Ti2Cu (I4/mmm): calculated and measured properties

### Lattice constant c
| source | value | notes |
|---|---|---|
| r2SCAN meta-GGA | 10.69 Å | calculated |
| experiment | 10.784 Å | MoSi2 type |
| experiment | 10.786 Å | - |

### Formation energy
| source | value | notes |
|---|---|---|
| r2SCAN+rVV10 | -0.115 eV/atom | calculated |
| PET-OMat-S (machine-learned potential) | -0.124 eV/atom | calculated |
| MACE-MPA-0 (machine-learned potential) | -0.114 eV/atom | calculated |
| DFT (PBE) | -0.127 eV/atom | calculated |
| DFT (PBEsol) | -0.127 eV/atom | calculated |
| r2SCAN meta-GGA | -0.117 eV/atom | calculated |
| experiment | -24.6 kJ/mol, or -0.08499 eV/atom | formation enthalpy, calorimetry |

### Melting point
| source | value | notes |
|---|---|---|
| PET-MAD, by thermodynamic integration, by a universal potential | 1341 K | calculated |
| PET-MAD corrected by r2SCAN, by thermodynamic integration | 1387 K | calculated |
| experiment | 1010 °C, or 1283 K | γ, MoSi2 type, congruent |
| experiment | 1288 K | thermal analysis |

### Lattice constant a
| source | value | notes |
|---|---|---|
| r2SCAN meta-GGA | 2.926 Å | calculated |
| experiment | 2.946 Å | tetragonal |
| experiment | 2.943 Å | - |
| experiment | 2.944 Å | MoSi2 type |